Calculated properties

| Compound | Symmetry | Case | Method | Remark | Calculated band gap [eV] | experimental value |
|---|---|---|---|---|---|---|
| Pd2GeO6 | C2/m | - | DFT-LDA | - | 1.1 | - |
| h-BN | P6$_3$/mmc, #194 | biaxial ε$_∥$ = -4.5%, (0001) plane | rev-vdW-DF2 | - | 3.8 | unstrained BN (h-BN, P63/mmc): band gap = 5.9 eV (approximate) |
| SrMgHg$_2$In$_2$ | P$\bar{3}$m1, #164 | - | hybrid DFT (HSE06) | - | 0.0 | - |
| cubic Laves phase TiCr$_2$ | - | under 12 GPa | r²SCAN-L | - | 0.0 | - |
| Tm2O2Te | P-3m1 | - | DFT (r2SCAN) | - | 0.0 | - |
| Ag$_4$HgGe$_2$S$_7$ | Cc, #9 | - | GW (G₀W₀@r²SCAN) | - | 1.5 | - |
| CuAsN2 | I-42d | on the lattice of CuPN2 | hybrid DFT (HSE06) | - | 2.5 | - |
| CaAg$_2$S$_2$ | P$\bar{3}$m1, #164 | - | hybrid DFT (HSE06) | - | 1.9 | - |
| CdHfF$_6$ | R$\bar{3}$, #148 | - | r²SCAN0 | - | 9.3 | - |
| PdAu3Ga6 | P3m1 | at 4 GPa | DFT (PBEsol) | - | 0.0 | - |
| L10 PtFe | P4/mmm | - | r²SCAN+rVV10 | not the ground state | 0.0 | - |
| Pb3SrTa2Se9 | P-3m1 | - | evGW@r²SCAN | - | 0.8 | - |
| Ga2In2P3As | I-4m2 | - | hybrid DFT (HSE06) | - | 1.3 | - |
| CoAgSn$_6$ | R$\bar{3}$, #148 | - | hybrid DFT (HSE06) | - | 0.0 | - |
| In$_4$Al$_2$PSb$_5$ | P3m1, #156 | using the Ga$_4$Al$_2$PSb$_5$ cell parameters | TASK | - | 0.5 | - |
| Al4Se4TeS | Pmm2 | +3% biaxial strain in the (100) plane | hybrid DFT (HSE06) | - | 3.0 | - |
| β-GaSe | P6$_3$/mmc, #194 | +0.5% uniaxial deformation along [0001] | B3LYP | - | 2.2 | unstrained GaSe (P63/mmc): band gap = 1.98 eV (295 K, optical absorption) |
| In$_4$GaB$_2$P$_7$ | Imm2, #44 | - | SCAN | - | 0.5 | - |
| C8H6Se2 | P21/c | - | HSE06+D3 | - | 3.3 | - |
| Zr2Li3Ga | Fmmm | - | DFT (r2SCAN) | - | 0.0 | - |
| Cs$_2$UO$_4$ | I4/mmm, #139 | - | HISS+SOC | - | 3.9 | - |
| C$_2$H$_6$Se$_6$ | P2$_1$/c, #14 | under 6 GPa | HSE06+D3(BJ) | - | 0.0 | - |
| SrCuTeF | P4/nmm, #129 | - | hybrid DFT (HSE06) | - | 2.5 | - |
| LiTiPb2O6 | R3 | - | hybrid DFT (HSE06) | - | 0.0 | - |